Computed values

TiMnO3-I | PBEsol, harmonic, on the crystal relaxed again in that | highest Γ phonon frequency (with NAC): 654 1/cm
tetragonal SrC2 | PBEsol | lattice constant a: 4.052 Å | length of lattice vector c: 6.747 Å; vs observed: a = 4.1, c = 6.68 Å (C11, CaC2 type)
Pt3Li2B [P4332] | PBE | V/N: 13.3 Å³/atom; vs observed: volume = 12.84 Å³/atom (diffraction)
scheelite-type MoPbO4 | B3LYP (remark: the highest of several in any direction) | zone-centre longitudinal optic mode frequency: 900 1/cm
sphalerite-type CdTe | vdW-DF2 | heat of formation: -0.45 eV per atom; vs observed: formation enthalpy = -22.1 kcal/mol (zincblende)
Sb2O5 [C2/c] | PBEsol | V/N: 11.6 Å³/atom; vs observed: volume = 11.37 Å³/atom (diffraction)
K2Au2SnS4 [P-1] | r²SCAN | heat of formation: -0.81 eV per atom
RbAuCl4 [C2/c] | optB86b-vdW | theoretical minimum direct band gap: 1.84 eV
Ba4B11O20F [Cmc21] | B3LYP | heat of formation: -2.94 eV per atom
thiospinel Cr2FeS4 | HSE06 | theoretical band-gap energy: 1.79 eV
MoNa3O4Cl [P4/nmm], structure from r2SCAN relaxation | PBEsol with its own U and V | theoretical band-gap energy: 4.75 eV
Hg2SO4 [P2/c] | PBE+D3 | V/N: 17.4 Å³/atom; vs observed: volume = 16.59 Å³/atom (295 K, diffraction)
C14 Laves phase Mn2Hf | revTPSS | lattice constant a: 4.862 Å | length of lattice vector c: 8.057 Å; vs observed: a = 5.007, c = 8.237 Å (MgZn2 type (C14))
UB4 [P4/mbm] | B3LYP (remark: in its own antiferromagnetic order) | total magnetic moment per atom: 0.00 μB/atom
Cs2In2Te6O16 [P-1] | HSEsol | theoretical band-gap energy: 4.35 eV
trigonal Mg3Sb2, after r2SCAN+rVV10 structural relaxation | AFQMC | cohesive energy E_coh: 2.61 eV per atom
TiOBr [Pmmn] | HSE06+D3 (remark: in its own antiferromagnetic order) | total magnetic moment per atom: 0.00 μB/atom
orthorhombic perovskite ZrSrO3 [Pnma] | HSEsol | lattice constant a: 5.785 Å | b lattice parameter: 8.127 Å | length of lattice vector c: 5.734 Å; vs observed: a = 5.796, b = 5.817, c = 8.205 Å (orthorhombic perovskite, 295 K, Pbnm setting, powder XRD, on the paper's own axes)
Ba2CoWO6 [Fm-3m] | RPBE | spin moment of cobalt: 2.54 μ_B; vs observed: ordered moment = 2 μB (for Co, at 2 K, by neutron diffraction, on a powder)
Sn3ZnCs2Se8 [P212121], after r2SCAN+rVV10 structural relaxation | mTASK | theoretical band-gap energy: 2.29 eV; vs observed: band gap = 2.12 eV (orthorhombic)
FeGe(OH)6 [P1] | revPBE (remark: in the model cell's axes, which needn't be the real crystal's) | elastic constant C11: 120 GPa | elastic constant C12: 28.5 GPa | elastic constant C13: 31.0 GPa | elastic constant C33: 125 GPa | elastic constant C44: 34.2 GPa | elastic constant C66: 35.0 GPa
zinc-blende AlAs [F-43m] | LDA | zone-center transverse-optic mode frequency ωTO: 358 1/cm; vs observed: zone-centre TO phonon = 362 cm⁻¹ (300 K)
thenardite (Na2SO4) [Fddd] | HSE06 | low-frequency dielectric constant: 5.8; vs observed: static permittivity = 7.9 (298 K)
orthorhombic FeYO3, lattice parameters and atomic positions from r2SCAN+U | mTASK | theoretical minimum direct band gap: 2.99 eV; vs observed: band gap = 2.6 eV (n-type electrode)
fcc Pd | r2SCAN+D4 | shear modulus (isotropic average): 60.1 GPa | polycrystalline Young's modulus E: 163 GPa | isotropic Poisson's ratio: 0.357 | elastic constant C11: 243 GPa | elastic constant C12: 164 GPa | elastic constant C13: 164 GPa; vs observed: shear modulus = 48.3 GPa, Young's modulus = 117 GPa (fcc), Poisson's ratio = 0.39 (fcc), C11 = 227 GPa (cubic, single crystal, 298 K, adiabatic), C12 = 176 GPa (cubic, single crystal, 298 K, adiabatic)
Ta2CoO6 [P42/mnm], lattice parameters and atomic positions from r2SCAN+U | HSE06 (remark: on the structure from r²SCAN+U) | clamped-ion dielectric permittivity ε(∞): 4.81
monazite-(Nd) (NdPO4) | PBEsol | V/N: 12.1 Å³/atom; vs observed: volume = 12.14 Å³/atom (diffraction)
LiClO4 [Pnma] | r²SCAN | heat of formation: -0.62 eV per atom; vs observed: formation enthalpy = -381 kJ/mol, or -0.6581 eV/atom (298.15 K)
spinel Cr2ZnO4 | optB88-vdW | shear modulus (isotropic average): 64.9 GPa | polycrystalline Young's modulus E: 174 GPa | isotropic Poisson's ratio: 0.343 | elastic constant C11: 256 GPa | elastic constant C12: 150 GPa | elastic constant C13: 150 GPa
EuO [Fm-3m] | BEEF-vdW | heat of formation: -2.81 eV per atom; vs observed: formation enthalpy = -590 kJ/mol
Cu4KAsS4 [P21] | optB86b-vdW | lattice constant a: 6.491 Å | b lattice parameter: 6.354 Å | length of lattice vector c: 9.548 Å | lattice angle β: 102.44 °
Pb2NbO8Se2Cl [P21] | r2SCAN+rVV10, corrected for spin-orbit coupling | theoretical band-gap energy: 2.73 eV; vs observed: Pb2NbO8Se2Cl (monoclinic): band gap = 3.67 eV